First-principles data

We ran DFT-r2SCAN on Ca4Sn3GeN8 (space group R-3m) and found that its mean electron effective mass is 0.23 electron masses. When ThCr2Si2-type NdCo2Si2 is calculated with DFT-r2SCAN, the bulk modulus is 141 GPa. We ran DFT-r2SCAN on Sr2GdO4 (space group Pbam) and found that its states at the Fermi level is 0.31 per eV per atom. We ran r2SCAN+rVV10 on Au2SnTe (space group P21/m) and found that its absorption of a small sphere in water (400 to 700 nm) is 13 μm²/μm³ and its absorption of a small sphere in water (700 to 1350 nm) is 3.0 μm²/μm³. When Rb3(AsF6)F (space group P4/mbm) is calculated with DFT-r2SCAN, the mean Bader basin volume (Rb) is 25.8 Å³, the mean Bader basin volume (As) is 7.7 Å³ and the mean Bader basin volume (F) is 15.9 Å³. We ran DFT-r2SCAN on Sr3Ag9Al2 (space group Immm) and found that its reflectance (450 nm) is 72 %, its reflectance (550 nm) is 75 %, its reflectance (633 nm) is 74 % and its reflectance (650 nm) is 74 %. We ran DFT-r2SCAN on Na2Am(CO3)(PO4) (space group P21/m) and found that its site moments (Am) is 5.51 μB. We ran DFT-r2SCAN on Hf2NbTe (space group P4/mmm) and found that its width of hyperbolic range is 0.00 eV and its mean interband ε2 from 800 to 2500 nm is 34. When MnAu2Sn6 (space group Immm) is calculated with DFT-r2SCAN, the site moments (Mn) is 3.79 μB. When alpha-Cr2O3 is calculated with r2SCAN+U, the shear modulus is 120 GPa, the Young's modulus is 308 GPa, the Poisson ratio is 0.28, the density is 5.20 g/cm³, the hydrostatic bulk modulus is 233 GPa and the universal anisotropy index is 0.34. Experiment gives Cr2O3 (R-3c) a shear modulus of 123.2 GPa (eskolaite, single crystal, 298 K, isotropic average), a Young's modulus of 283 GPa (bulk oxide), a Poisson's ratio of 0.266 (isotropic average of measured elastic constants), a density of 5.21 g/cm³ (corundum) and a bulk modulus of 232.2 GPa (α-Al2O3 type (trigonal), single crystal, 293 K, isothermal, Hill average, ultrasonic pulse). When TiMoGaC (space group P63mc) is calculated with DFT-r2SCAN, the shear modulus is 122 GPa, the Young's modulus is 300 GPa, the Poisson ratio is 0.23, the density is 7.06 g/cm³, the hydrostatic bulk modulus is 183 GPa and the universal anisotropy index is 0.12. When Au2In2SeS3 (space group C2) is calculated with r2SCAN+rVV10, the density is 6.73 g/cm³. We ran DFT-HSE06 on Co2P2O7 (space group P21/c) and found that its calculated least direct gap is 4.94 eV. When Zr3Tc2Cu (space group P4/mmm) is calculated with DFT-r2SCAN, the interband ε2 (3 eV) is 23 and the interband ε2 (5 eV) is 12. When TiTaFeRu (space group F-43m) is calculated with DFT-r2SCAN, the colour CIELAB (L*) is 81, the colour CIELAB (a*) is -2, the colour CIELAB (b*) is 1 and the colour CIELAB (C*) is 3. When CaLaRhGe2 (space group C2/m) is calculated with DFT-r2SCAN, the field gradient Vzz (Ca) is -0.79 ×10²¹ V/m², the field gradient's asymmetry (Ca) is 0.46, the quadrupole coupling size (Ca) is 0.780 MHz, the highest NQR line (Ca) is 0.163 MHz, the field gradient Vzz (La) is -6.94 ×10²¹ V/m² and the field gradient's asymmetry (La) is 0.62.